We ran DFT-LDA on TaWN2 (Pmm2) (under +1% of biaxial strain in the (010) plane ({11-20} on the underlying hexagonal axes)) and found that its DOS within ~0.4 eV of E$_F$ is 0.403 states/eV per atom.

When the neutral H interstitial in Al$_2$PAs (P3m1, no. 156) (cell size N$_{atoms}$ = 48) is calculated with AM05 (remark: doubtful), the M$_{tot}$ per cell is 0.110 Bohr magnetons and the largest atomic spin magnetic moment is 0.004 Bohr magnetons.

When CdSiCTe (P3m1, no. 156) is calculated with DFT (PBEsol), the DOS within ~0.2 eV of E$_F$ is 0.278 states/eV per atom and the average band velocity magnitude at E$_F$ is 3.437 10⁵ m/s.

When tetragonal thallium indium selenide is calculated with revTPSS, the calculated width of the largest electronic gap close to E$_F$ is 0.748 eV and the calculated energy of the lowest unoccupied state relative to the highest occupied state is 0.748 eV. When it is measured, the band gap is 1.22 eV (single crystal, 300 K, indirect).

When CoNi (R$\bar{3}$m, no. 166) is calculated with DFT-LDA, the DOS within ~0.4 eV of E$_F$ is 1.308 states/eV per atom, the spin polarization near E$_F$ is -58.91 % and the largest atomic spin magnetic moment is 1.544 Bohr magnetons. In the lab, CoNi (alloy, Fm-3m) shows an ordered moment of 1.8 μB (for Co, neutron diffuse scattering).

We ran SevenNet-l3i5 (machine-learned potential) on Ru$_4$Co$_3$ (R$\bar{3}$m, no. 166) (remark: without LO-TO splitting) and found that its highest optical phonon frequency at Γ is 323 1/cm.

We ran DFT (PBEsol) on a 2D sheet of rhombohedral moly disulfide (1 monolayer) and found that its electron affinity is 4.24 eV. As measured, MoS2 (P63/mmc) has an electron affinity of 4 eV.

When Mg$_2$CdZn$_3$S$_6$ (P3m1, no. 156) is calculated with PBE0@PBE, the calculated width of the largest electronic gap close to E$_F$ is 3.641 eV and the calculated energy of the lowest unoccupied state relative to the highest occupied state is 3.641 eV.

When Sc substituting for Zr (site 3 of 3) in Hf3Zr2Sn (Pmm2) (1 in 8) is calculated with vdW-DF-cx (remark: doubtful: it includes the strain energy of another functional's geometry), the ΔE$_{sub}$ is -0.04 eV.

When the (010) surface of TlBiCl$_4$ (Cmmm, no. 65) (20.2 Å slab) is calculated with DFT (PBEsol), the average nearest-neighbor distance is 2.767 Å, the film thickness (nucleus to nucleus) is 19.15 Å and the minimum nearest-neighbour distance is 2.659 Å.

We ran r2SCAN+D3(BJ) on a neutral Al-on-Ga antisite in GaAl3As4 (Amm2) (64-atom cell, from the pure elements) (remark: doubtful: it includes the strain energy of another functional's geometry) and found that its E$_f$ is -0.34 eV.

When Al$_6$As$_2$PSb$_3$ (P31m, no. 157) is calculated with r2SCAN meta-GGA, the bulk elastic modulus is 65 GPa.

We ran DFT (PBEsol) on the (100) surface of GeZrO$_4$ (Cmmm, no. 65) (9.8 Å slab) and found that its ionization potential (IP) is 7.57 eV.

When YScInN$_3$ (Imm2, no. 44) is calculated with DFT (PBE) (remark: without LO-TO splitting), the highest optical phonon frequency at Γ is 516 1/cm.

When a thin film exposing the (001) face of MgO (magnesium monoxide) (thickness ≈ 10 Å, Ge substituted for the outermost Mg) is calculated with optB86b-vdW, the electron affinity is 3.37 eV.

When a 2D sheet of ScNbS$_2$Se$_2$ (C2/m, no. 12) (1 monolayer) is calculated with PBE+D3(BJ), the work function Φ is 5.75 eV.